Calculated properties

Calculations on HfSnSe$_4$ in #164 (ε$_{biax}$ = -1% in the (0001) plane) with rev-vdW-DF2 yield a lowest optical phonon frequency at Γ (imaginary shown as negative) of 22.91 cm-1. With DFT-LDA, we obtain for C$_5$H$_5$NTe$_3$ in #2 (ε$_{biax}$ = +1.2% in the (001) plane) a calculated E$_g$^dir of 0.429 eV. With DFT-LDA, we obtain for W$_3$VS$_6$Se$_2$ in #156 a magnetization M of 0.06 μB per atom. Calculations on ordered Ga$_{0.5}$Al$_{0.375}$In$_{0.125}$As$_{0.75}$Sb$_{0.25}$ in #8 (uniaxial [100] strain of -1.2%) with GGA-PBEsol yield a calculated band gap of 0.17 eV. Calculations on MoCr$_4$In in #216 (with the lattice vectors of MoCr$_4$Al) with r²SCAN yield an electronic density of states near the Fermi level (within about 0.2 eV) of 0.564 states/eV per atom, a Voigt–Reuss–Hill shear modulus of 117.9 GPa, an E$_{Hill}$ of 311.6 GPa, an elastic tensor component C$_{11}$ of 430.3 GPa, an elastic tensor component C$_{12}$ of 220.2 GPa and an elastic tensor component C$_{44}$ of 127.4 GPa. Calculations on FeCl2F6 in R-3 with GGA-PBEsol yield an electronic density of states near the Fermi level (within about 0.2 eV) of 0.567 states/eV per atom, a spin polarization ratio near the Fermi energy of 93.66 % and a largest local spin magnetic moment μ$_{spin}$ of 2.203 μ_B. With GGA-PBEsol, we obtain for BaMoBiO$_6$ in #149 an electronic density of states near the Fermi level (within about 0.2 eV) of 0.331 states/eV per atom. Calculations on ordered Zr$_{0.75}$Ti$_{0.25}$CoGe in #6 (uniaxial [100] strain of +2.4%) with r²SCAN yield an electronic density of states near the Fermi level (within about 0.4 eV) of 0.675 states/eV per atom, an E$_{strain}$ of 5.238 meV/atom and an applied uniaxial stress (σ > 0 for tension) of 4.752 GPa. Calculations on BaSrLaFeO$_6$ in #216 with HSE (remark: not the ground state) yield a magnetization M of 0.30 μB per atom. Calculations on gamma′-Ni$_3$Al (uniaxial [111] strain of +0.8%) with HSE yield an electronic density of states near the Fermi level (within about 0.2 eV) of 0.214 states/eV per atom, a spin polarization ratio near the Fermi energy of 18.79 % and a largest local spin magnetic moment μ$_{spin}$ of 0.559 μ_B. When unstrained Ni3Al (cubic Cu3Au type (L1_2), Pm-3m) is measured, the ordered moment is 0.075 μB (for Ni, magnetisation). Calculations on Cs2PdTeO6 in P-3m1 with GGA-PBEsol yield an electron band mass of 4.33 m_0. With r²SCAN-L, we obtain for GaAl$_3$N$_3$Sb in #156 an electronic density of states near the Fermi level (within about 0.2 eV) of 0.135 states/eV per atom. Calculations on K$_2$CdSiS$_4$ in #121 with LC-ωPBE yield a calculated E$_g$^dir of 8.423 eV. Calculations on Ga2AsBi in I-42d (at 3 GPa) with HSE yield a calculated band gap of 0.27 eV. Calculations on CuGePS in #160 with GGA-PBEsol (remark: without LO-TO splitting) yield an ω$_{max}$(Γ) of 398 cm-1. Calculations on C$_8$H$_{12}$N$_4$ in #2 with r²SCAN+rVV10 yield an electron band mass of 3.32 m_0. Calculations on Sc2PSb in P63/mmc (on the lattice of Sc2PBi) with DFT-LDA yield an electronic density of states near the Fermi level (within about 0.2 eV) of 0.393 states/eV per atom. Calculations on ScCa2TaO6 in P4/mmm with r²SCAN (remark: doubtful) yield an electron band mass of 0.45 m_0. Calculations on Kr in #229 with rVV10 yield a calculated E$_g$^dir of 6.750 eV. In experiments on Kr (solid, Fm-3m), the band gap is 11.7 eV (20 K, optical absorption). Calculations on Mn$_2$Ta$_5$ in #139 with MGGAC yield a magnetization M of 0.80 μB per atom. Calculations on ZrSnPt$_2$Se$_8$ in #12 with rev-vdW-DF2 yield a volume per atom of 23.9 Å³/atom. Calculations on rhombohedral LaGaO$_3$ (+3.6% shear, axes [0001] and [1$\bar{1}$00]) with r²SCANh yield a calculated band gap of 5.19 eV. In experiments on unstrained LaGaO3 (Pnma), the band gap is 4.4 eV. With SevenNet-l3i5 (machine-learned potential), we obtain for HfZr$_4$C$_4$As in #139 a Voigt–Reuss–Hill shear modulus of 110.6 GPa, an E$_{Hill}$ of 278.4 GPa, an elastic tensor component C$_{11}$ of 347.8 GPa, an elastic tensor component C$_{12}$ of 154.1 GPa, an elastic tensor component C$_{13}$ of 64.81 GPa and an elastic tensor component C$_{33}$ of 468.5 GPa. With AM05, we obtain for Rh$_5$GaP in #123 a volume per atom of 13.8 Å³/atom.